Computed values

cadmoselite (CdSe) by vdW-DF-cx -> formation energy -0.5 eV per atom; vs expt.: formation enthalpy -142 kJ/mol (α, 298.15 K, third-law evaluation of vapour pressures, Knudsen torsion effusion)
ErFeO3 (Pnma) by revPBE+D3 (remark: of the electrons alone, at long wavelengths) -> refractive index 3.37, birefringence 0.224
zinc-blende BeS by SCAN -> lattice constant a 4.862 Å; vs expt.: a = 4.86 Å (sphalerite, powder)
crocoite (PbCrO4) by BEEF-vdW -> volume 16 Å³ per atom; vs expt.: volume 14.67 Å³/atom (diffraction)
cubic BaTiO3 by BLYP -> bulk modulus 152 GPa; vs expt.: bulk modulus 200 GPa (cubic perovskite)
pyrochlore Nd2Zr2O7 by HSE06+D3 (remark: 4f levels left out) -> calculated band gap 5.2 eV
Eu3Sb4S9 (Pnma) by HSE06 -> formation energy -1.0 eV per atom
HfAu2 (I4/mmm) by BEEF-vdW -> magnetic moment 0.0 μB per atom
TbPO4 (I41/amd) by LDA (remark: without LO-TO splitting) -> highest zone-center phonon 1062 cm⁻¹; vs expt.: highest zone-centre phonon 1049 cm⁻¹ (zircon, single crystal, 298 K, highest Raman-active mode, B1g internal; 11 of 12 expected Raman modes observed, polarized Raman)
hcp Co by r2SCAN -> spin moment of Co 1.88 μB; vs expt.: ordered moment 1.71 μB (powder, for Co)
Cs2W3O9(TeO3) (P63) by RPBE (remark: it relaxed far from the starting structure) -> formation energy -1.9 eV per atom
TlAgTe2 (I-4m2) by vdW-DF3-opt2 -> volume 29 Å³ per atom; vs expt.: volume 29.23 Å³/atom (diffraction)